formula	symmetry	measured	theory	remark	result
ordered Sn$_{0.25}$Ge$_{0.5}$Si$_{0.25}$	I-42d, tetragonal	-	HSE06	-	calculated least direct gap 1.06 eV
Li$_2$BaSiSe$_4$	I-42m, tetragonal	band gap = 2.47 eV (tetragonal)	HSE06	-	calculated least direct gap 2.81 eV
GeSb2O5	Cmc21	-	HSE06	-	calculated least direct gap 3.62 eV
Al$_3$Ge$_{10}$P$_3$	Pmm2, orthorhombic	-	HSE06	-	calculated least direct gap 0.96 eV; calculated band gap with spin-orbit coupling 0.82 eV
Cd4SeS3	I-42m	-	HSE06	-	calculated least direct gap 1.93 eV
Na5Mn2AlF12	P-1	-	r2SCANh	-	calculated least direct gap 3.73 eV; density 3.28 g/cm³; energy above competing phases 42 meV/atom
Li$_6$TeS$_2$	P-3m1, trigonal	-	HSE06+D3	-	calculated least direct gap 3.64 eV; density 2.66 g/cm³; energy above competing phases 39 meV/atom
ordered Ga$_{0.2}$Al$_{0.8}$As	R3m, rhombohedral	-	HSE06	-	calculated least direct gap 2.15 eV; calculated band gap with spin-orbit coupling 2.04 eV
RuSi	F-43m, cubic	RuSi (P213): band gap = 0.31 eV (activated resistivity)	HSE06	-	calculated least direct gap 0.50 eV
rock-salt KH	-	-	HSE06	-	calculated least direct gap 4.50 eV
Cd5Si2As6	P212121	-	HSE06	-	calculated least direct gap 0.62 eV
Li$_2$CN$_2$	I4/mmm, tetragonal	-	HSE06	-	calculated least direct gap 4.89 eV
ZrNF	Pmmn, orthorhombic	-	r²SCAN	-	calculated least direct gap 2.41 eV
ZnBe$_2$O$_3$	I-4m2, tetragonal	-	HSE06	-	calculated least direct gap 5.06 eV; density 4.39 g/cm³; energy above competing phases 104 meV/atom
CsAgSe	P6$_3$/mmc, hexagonal	-	HSE06	-	calculated least direct gap 1.28 eV
GaAlO$_3$	Cc, monoclinic	GaAlO3 (alloy, R-3c): band gap = 6.45 eV (film, XPS energy-loss onset)	HSE06	-	calculated least direct gap 5.17 eV
BaMg$_2$Bi$_2$	Pnma, orthorhombic	-	HSE06	-	calculated least direct gap 0.98 eV
Ba$_5$Nd$_3$F$_{19}$	R3m, rhombohedral	-	HSE06	4f levels left out	calculated least direct gap 8.93 eV; calculated band gap with spin-orbit coupling 8.92 eV
CdGeTe$_2$	Pnma, orthorhombic	-	HSE06	-	calculated least direct gap 0.27 eV; calculated band gap with spin-orbit coupling 0.17 eV
CaTiTa$_3$V$_2$Co$_2$Ru$_4$Sb$_7$	P1, triclinic	-	HSE06	-	calculated least direct gap 0.48 eV
Sr$_2$CuO$_2$Cl	R-3m, rhombohedral	-	HSE06+D3	-	calculated least direct gap 4.28 eV; calculated band gap with spin-orbit coupling 4.20 eV; density 4.13 g/cm³; energy above competing phases 38 meV/atom
GeSi$_4$As$_4$	Pa-3, cubic	-	r2SCANh	-	calculated least direct gap 1.15 eV; calculated band gap with spin-orbit coupling 1.03 eV; density 4.16 g/cm³; energy above competing phases 158 meV/atom
TeO$_2$	I4$_1$md, tetragonal	TeO2 (P41212): band gap = 3.58 eV (powder, 295 K, diffuse reflectance), density = 6.02 g/cm³ (298 K); TeO2 (alpha-TeO2 (paratellurite), P41212): smallest direct gap = 3.79 eV (powder, diffuse reflectance spectroscopy)	HSE06	-	calculated least direct gap 4.82 eV; calculated band gap with spin-orbit coupling 4.19 eV; density 5.02 g/cm³; energy above competing phases 58 meV/atom
Zn$_3$BeSe$_4$	I-42m, tetragonal	-	HSE06	-	calculated least direct gap 2.98 eV